NBrCl4 in R3m by r2SCAN+D4 → E_form 0.21 eV per atom
BiGaO3 in Cm, #8 by DFT-r2SCAN → E_form -1.66 eV per atom
KHCO3 in P1, #1 by PBE0 → E_form -1.57 eV per atom
CrThRuO6 in P-31c, #163 by r2SCAN+rVV10 → E_form -2.51 eV per atom
La2ThI2Br5 in I4/mmm, #139 by r2SCAN+U → E_form -1.80 eV per atom
Na2CrCl4 in C2/c, #15 by r2SCAN+U → E_form -1.73 eV per atom
KCdScTe3 in Cmcm, #63 by DFT-r2SCAN → E_form -1.14 eV per atom
U3Pt4Ge4 in Immm by DFT-r2SCAN → E_form -0.75 eV per atom
UO3 in Pm-3n, #223 by r2SCAN+U → E_form -2.65 eV per atom [lab value: UO3 (phase not stated): formation enthalpy -294 kcal/mol, or -3.187 eV/atom (298 K)]
YbCo3 in R-3m, #166 by DFT-r2SCAN → E_form -0.05 eV per atom
Y3FeO6 in Amm2, #38 by DFT-r2SCAN → E_form -3.31 eV per atom
Na4HgCd2Zn in P-4m2, #115, spin polarisation off by DFT-r2SCAN → E_form -0.09 eV per atom
ScHCl2 in P63/mmc by r2SCAN+rVV10 → E_form -1.90 eV per atom
Mg3Zr5Rh2Cd2 in F-43m, #216 by DFT-r2SCAN → E_form -0.37 eV per atom
Ni12Fe7O24 in C2/m, #12 by r2SCAN+U → E_form -1.38 eV per atom
KClO3 in R3m, #160 by DFT-PBE → E_form -0.72 eV per atom [lab value: KClO3 (P21/m): formation enthalpy -397.7 kJ/mol (298.15 K, National Bureau of Standards evaluation of thermochemical measurements)]